DFT (r2SCAN) predicts that Ta3NbGeC3S [C2/m] has an E_f of -0.60 eV per atom.
DFT (r2SCAN) predicts that cubic antiperovskite Ni3InC has an E_f of -0.05 eV per atom.
vdW-DF3-opt2 gives Li2(NH3)2Te [P-3m1] an E_f of -0.50 eV per atom.
r²SCAN+U predicts that Sr2NiIrO6 [P21/c] has an E_f of -2.01 eV per atom.
r²SCAN+rVV10 predicts that RbPrSe4 [P4/nbm] has an E_f of -1.38 eV per atom.
DFT (r2SCAN) gives Sc3Mg12Si [P2_1/m] an E_f of -0.09 eV per atom.
DFT (r2SCAN) predicts that KRuO4 [I4_1/a] has an E_f of -1.23 eV per atom.
r²SCANh predicts that Zn4Be3H4Te5 [P1] has an E_f of -0.39 eV per atom.
DFT (r2SCAN) predicts that CaLaN3 [Cm] has an E_f of -1.01 eV per atom.
r²SCAN+rVV10 predicts that BaRh2Sb2 [I4/mmm] has an E_f of -0.77 eV per atom.
DFT (r2SCAN) predicts that Mn3Al [Fm-3m] has an E_f of -0.16 eV per atom.
DFT (r2SCAN) gives Fe5Pt4 [I4/mmm] an E_f of -0.25 eV per atom.
DFT (r2SCAN) gives La2Zr3N6 [C2/m] an E_f of -1.68 eV per atom.
DFT (r2SCAN) gives Ti3Pt2CuInSn2 [Imm2] an E_f of -0.66 eV per atom.
hybrid DFT (HSE06) predicts that LaYO3 [R-3] has an E_f of -3.60 eV per atom.
r²SCAN+U gives Ba3CrO5 [I4/mcm] an E_f of -2.80 eV per atom.
r²SCAN+rVV10 predicts that Cs2CdHfS4 [Fddd] has an E_f of -1.46 eV per atom.
DFT (r2SCAN) predicts that LiSc7Al(NH)(NH2)3F20 [P1] has an E_f of -3.05 eV per atom.
DFT (r2SCAN) predicts that La6ZnSnN2 [Fm-3m] has an E_f of -0.97 eV per atom.
DFT (r2SCAN) predicts that ordered BaHf0.5Zr0.5Pd2 [P4/mmm] has an E_f of -0.55 eV per atom.
DFT (r2SCAN) gives Rb3GdSc2O6 [I-42d] an E_f of -2.84 eV per atom.
DFT (r2SCAN) predicts that Zr4InN [P2/m] has an E_f of -0.80 eV per atom.
DFT (r2SCAN) predicts that Ta [P4_132] has an E_f of 0.14 eV per atom.
r²SCAN+rVV10 gives CsNb6Sb6 [R-3m] an E_f of -0.36 eV per atom.
DFT (r2SCAN) predicts that KBaBi6 [Fm-3m] has an E_f of -0.32 eV per atom.
DFT (r2SCAN) gives Y3Au7Sn3 [P6_3/m] an E_f of -0.70 eV per atom.
hybrid DFT (HSE06) predicts that Ga2O3 [Ia-3] has an E_f of -1.92 eV per atom. Experimentally, Ga2O3 (β, monoclinic, C2/m) has a formation enthalpy of -1089.1 kJ/mol.
DFT (r2SCAN) gives TaNiB2 [Pnma] an E_f of -0.67 eV per atom.
DFT (r2SCAN) gives Co3IrPd4 [P4mm] an E_f of 0.02 eV per atom.
DFT (r2SCAN) gives PdSn2 [Cmce] an E_f of -0.32 eV per atom. Measurements on PdSn2 (I41/acd) find a formation enthalpy of -150 kJ/mol, or -0.518 eV per atom (at 300 K, by direct drop calorimetry).
r²SCAN+rVV10 gives CsB2C4N [Amm2] an E_f of -0.49 eV per atom.
r²SCAN+U gives ordered Cs3In0.5Ga0.5Nb4W4O24 [P1] (no spin) an E_f of -2.55 eV per atom.